DFT results

According to r2SCAN+D3(BJ), MgP$_{2}$TiTe$_{6}$ (No. 5) (remark: not the ground state) has a net magnetic moment of 0.1 μB/atom.
According to PBE, CrFeCN (No. 156) has a net magnetic moment of 0.6 μB/atom.
At the PBEsol level, AlCoPtNi (No. 47) (uniaxially strained by -2% along [001]) shows a net magnetic moment of 0.4 μB/atom.
At the HSEsol level, Fe$_{3}$SO$_{6}$ (No. 146) shows a net magnetic moment of 0.4 μB/atom.
According to PBE, Sc2MnIr5B2 (P4/mbm) has a net magnetic moment of 0.0 μB/atom. Measurements on it find a saturation moment per atom of 0.12 μB (approximate).
According to rev-vdW-DF2, Mn3GeO4 (Cm) (+1% uniaxial strain along [010]) has a net magnetic moment of 1.7 μB/atom.
According to r2SCAN, MoNiSi (F-43m) has a net magnetic moment of 0.6 μB/atom.
At the LDA level, CrSBr (No. 59) (uniaxially strained by +1.6% along [001], zero transverse strain) shows a net magnetic moment of 1.0 μB/atom. As measured, unstrained CrSBr (orthorhombic layered van der Waals, Pmmn) has a saturation moment per atom of 0.9167 μB (single crystal, in a saturating field, magnetization).
According to MS2, MnFe$_{2}$Pt$_{9}$ (No. 123) has a net magnetic moment of 1.1 μB/atom.
At the PBE level, ZrV$_{3}$O$_{8}$ (No. 12) shows a net magnetic moment of 0.2 μB/atom.
According to r2SCAN, Cu$_{2}$NiSe$_{3}$ (No. 187) (pressure: 3 GPa) (remark: doubtful) has a net magnetic moment of 0.2 μB/atom.
At the mBJ level, NiO (No. 166) shows a net magnetic moment of 0.0 μB/atom.
According to PBE, FeNiB$_{2}$ (No. 38) (uniaxially strained by +1.5% along [100], zero transverse strain) has a net magnetic moment of 0.3 μB/atom.
According to PBE, CsCl-type MnHg ((111) in-plane biaxial strain of +3%, no out-of-plane cell relaxation) has a net magnetic moment of 0.0 μB/atom.
According to PBE+D2, Mn$_{2}$STe (No. 187) has a net magnetic moment of 0.0 μB/atom.
According to LDA+U, Li$_{3}$Fe$_{3}$PdO$_{8}$ (No. 166) has a net magnetic moment of 1.0 μB/atom.